Simulation summary

Crystal & Symmetry & Case & Functional & Remark & Theoretical widest gap near the Fermi level [eV] & Theoretical gap between filled and empty levels [eV] & expt. \\
\hline
NaCl-type BrTl & - & neutral hydrogen interstitial defect, cell size N_atoms = 32 & LDA & - & 0.904 & 0.904 & undoped BrTl (CsCl type, Pm-3m): band gap = 2.68 eV (indirect) \\
monoclinic C₂Ca-II & - & nitrogen atom occupying a carbon lattice site, doped with 6.25% nitrogen & PBEsol & - & 1.375 & 0.000 & - \\
Cd₃SSe₂ & Cm & arsenic atom occupying a sulfur lattice site (site 1 of 2), 1 of 6 replaced & BLYP & doubtful: the moment doesn't fit the electron count, so bands are partly filled on this k-mesh & 0.413 & 0.000 & - \\
ordered WS₀.₂₅Se₁.₇₅ & P3m1 & neutral selenium vacancy (site 4 of 7), cell size N_atoms = 36 & HSE06@PBE & - & 1.242 & 1.242 & - \\
cubic BaO₃Sn & Pm3̄m & calcium atom occupying a barium lattice site, 1 of 8 replaced & PBEsol & - & 1.128 & 1.128 & undoped BaO3Sn (perovskite, Pm-3m): band gap = 3.1 eV \\
ordered Mg₀.₅Zn₀.₅O & P4̄m2 & neutral magnesium vacancy, cell size N_atoms = 32 & revPBE & - & 2.095 & 0.000 & Mg0.5Zn0.5O (alloy, P63mc): band gap = 4.5 eV (film) \\
ordered Cd₀.₅Zn₀.₅Se & P4̄m2 & neutral selenium vacancy, cell size N_atoms = 32 & LDA & - & 1.241 & 1.241 & undoped Cd0.5Zn0.5Se (alloy, F-43m): band gap = 2.1 eV (experimental value quoted from Adachi's 2009 compilation) \\
ordered Cd₀.₅Zn₀.₅Te & R3m & - & PBEsol & - & 0.771 & 0.771 & - \\
AlBiFe₂O₆ & R3 & lead atom occupying a bismuth lattice site, 1 of 4 replaced & PBE & - & 0.277 & 0.277 & - \\
w-BN & P63mc & - & r2SCAN & - & 5.794 & 5.794 & BN (hexagonal, P63/mmc): band gap = 6.4 eV (approximate) \\
Ba2ZrTiO6 & Pmm2 & neutral O interstitial, 40-atom cell & PBE & - & 2.455 & 2.455 & undoped Ba2ZrTiO6 (alloy, Pm-3m): band gap = 3.3 eV (diffuse reflectance) \\
CdCu₂Se₄Si & I4̄ & bismuth atom occupying a cadmium lattice site, 1 of 4 replaced & PBE+D3 & - & 0.499 & 0.000 & - \\